Simulation summary

Q: What does HSE12s give for the (010) face of monoclinic ClFeO2Sr (space group No. 12) (7.8 Å thick layer) (remark: not the ground state)?
A: The largest spin moment on one atom is 4.149 μB.

Task: estimate the DFT (r2SCAN) result for monoclinic Cu3Fe2Ni3Pt2 (space group No. 6) (remark: doubtful: it includes the strain energy of another functional's geometry).
Answer: formation energy 0.0 eV/atom

Task: estimate the r2SCAN+D3(BJ)-ATM result for the (101) face of tetragonal FSeY (space group No. 129) (10.1 Å thick layer).
Answer: electron affinity 2.5 eV

Q: What does HSE12 give for the (100) face of monoclinic CN2O3Ti6 (space group No. 12) (19.1 Å thick layer)?
A: The calculated band gap is 0.0 eV.

Task: estimate the DD-RSH-CAM result for monoclinic CsH6AsC2Se2 (space group No. 15).
Answer: calculated widest gap near the Fermi level 4.884 eV and calculated gap between filled and empty levels 4.884 eV

Task: estimate the vdW-DF3-opt1 result for a sheet of HfPt2S6 (space group R-3) (2 layers).
Answer: hole mass (harmonic mean over directions) 1.056 m_e

Task: estimate the hybrid DFT (HSE06) result for the (110) face of monoclinic In8Sn3 (space group No. 12) (8.7 Å thick layer).
Answer: density of states within about 0.2 eV of the Fermi level 0.304 states/eV per atom

Q: What does hybrid DFT (HSE06) give for tetragonal Ge2MgSc2 (space group No. 127)?
A: The density of states within about 0.4 eV of the Fermi level is 0.248 states/eV per atom.

Q: What does DFT-PBEsol give for the (001) face of orthorhombic NaP (space group No. 19) (15.1 Å thick layer)?
A: The surface energy is 0.3 J/m2.

Task: estimate the hybrid DFT (HSE06) result for orthorhombic ordered CsK0.5Rb0.5As3 (space group No. 42).
Answer: formation energy -0.5 eV/atom

Task: estimate the WC result for hexagonal PtScSn (space group No. 189).
Answer: density of states within about 0.4 eV of the Fermi level 0.340 states/eV per atom

Task: estimate the PET-OMAD-S (machine-learned potential) result for trigonal InSn2Te3 (space group No. 164).
Answer: formation energy -0.3 eV/atom

Task: estimate the hybrid DFT (HSE06) result for a thin (100)-oriented layer of PtSSi (≈9 Å thick, S → Se substitution at the outermost S sites).
Answer: electron affinity 4.5 eV

Task: estimate the hybrid DFT (HSE06) result for the (010) face of monoclinic AgNi3Sn3 (space group No. 8) (10.2 Å thick layer) (remark: doubtful: it includes the strain energy of another functional's geometry).
Answer: surface energy 1.1 J/m2

Q: What does hybrid DFT (HSE06) give for tetragonal GeZr2 (space group No. 129)?
A: The calculated band gap is 0.0 eV.

Q: What does r2SCAN+rVV10 give for Li replacing Zn (Li_Zn) (next to 3 Pd) in hexagonal Ba4CuPdZn2 (space group No. 187) (substituted fraction x = 1/8)?
A: The substitution energy is 0.5 eV.

Q: What does HSEsol give for a neutral Cu interstitial in Zn4SSe3 (space group P3m1) (32-atom cell) (remark: doubtful)?
A: The calculated widest gap near the Fermi level is 1.694 eV, the net spin moment of the cell is 0.000 μB and the largest spin moment on one atom is 0.000 μB.

Q: What does DFT (r2SCAN) give for a neutral Ta vacancy (V_Ta) in hexagonal Ge3Hf3Ta2 (space group No. 193) (simulation box of 32 atoms)?
A: The mean outward shift of the defect site's first shell of neighbours is -0.046 Å and the largest shift of a host atom is 0.070 Å.

Q: What does hybrid DFT (HSE06) give for a thin (001)-oriented layer of Co2Ni2Pt (film thickness ca. 8 Å, Miller indices {110} referred to the underlying tetragonal lattice)?
A: The density of states within about 0.2 eV of the Fermi level is 0.224 states/eV per atom, the spin polarisation near the Fermi level is 5.92 % and the largest spin moment on one atom is 2.532 μB.

Q: What does hybrid DFT (HSE06) give for Ga replacing In (Ga_In) (site 2 of 2) in tetragonal In3Sc12Zr (space group No. 123) (substituted fraction x = 1/6)?
A: The substitution energy is 0.1 eV.

Task: estimate the DFT (r2SCAN) result for Ge replacing As (Ge_As) (site 7 of 7) in triclinic As7Ga2In5 (space group No. 1) (substituted fraction x = 1/14).
Answer: lattice constant a 4.217 Å, lattice constant b 7.317 Å, lattice constant c 12.76 Å, mean distance from the doped site to its 4 nearest neighbours 2.543 Å and change in volume per atom 0.080 %

Task: estimate the hybrid DFT (HSE06) result for monoclinic O6Sc3Zr (space group No. 11).
Answer: formation energy -3.5 eV/atom

Task: estimate the DFT (LDA) result for MgZn3O4 (space group Pm).
Answer: calculated widest gap near the Fermi level 1.319 eV and calculated gap between filled and empty levels 1.319 eV
In the lab, MgZn3O4 (alloy, P63mc) shows a band gap of 3.83 eV (film, optical absorption).

Q: What does HSE12s give for a sheet of ZrSnS4?
A: The calculated band gap is 1.2 eV.

Task: estimate the PET-OMAD-S (machine-learned potential) result for a neutral Ge vacancy (V_Ge) in orthorhombic GeSiTi (space group No. 43) (36-atom supercell, referenced to the pure elements).
Answer: formation energy 2.2 eV

Task: estimate the DFT-PBEsol result for RbLiSnCl6 (space group P312) (remark: doubtful).
Answer: hole mass (harmonic mean over directions) 5.478 m_e

Task: estimate the DFT-PBEsol result for tetragonal MoNi4Pd2Zn (space group No. 115).
Answer: volume 12 Å³/atom

Q: What does DFT (r2SCAN) give for Cu substituting for Ti in cubic SrTiO3 (space group Pm-3m) (1 in 7)?
A: The net spin moment of the cell is 2.997 μB and the largest spin moment on one atom is 0.984 μB.

Q: What does hybrid DFT (HSE06) give for CdSiP2 (space group I-42d)?
A: The electron effective mass is 0.33 m_e.

Q: What does HSE06+D3 give for a sheet of Zr2TiSn2Se10 (space group C2/m) (1 layer)?
A: The electron affinity is 5.2 eV.

Q: What does DFT-PBEsol give for tetragonal CuPd2Sc3 (space group No. 123) (remark: without LO-TO splitting)?
A: The highest zone-center phonon is 260 cm-1.

Task: estimate the DFT (r2SCAN) result for RhNi2Pt2 (space group C2/m) (remark: doubtful: the average over energy may be far from the value at the Fermi level itself, and can even change the other way).
Answer: density of states within about 0.4 eV of the Fermi level 1.089 states/eV per atom